Calculated properties

The (1 1 0) surface of Al (aluminum) (space group I4/mmm) (10.0 Å slab) was studied in AM05, where its work function equals 4.08 eV. Measurements on Al (fcc, Fm-3m) find a work function of 4.28 eV ((110) face).
Within HSE06 hybrid DFT, the (10-10) surface of Ca3Mg3In2Ga (space group P-62m) (6.9 Å film) is found to have a work function of 2.95 eV.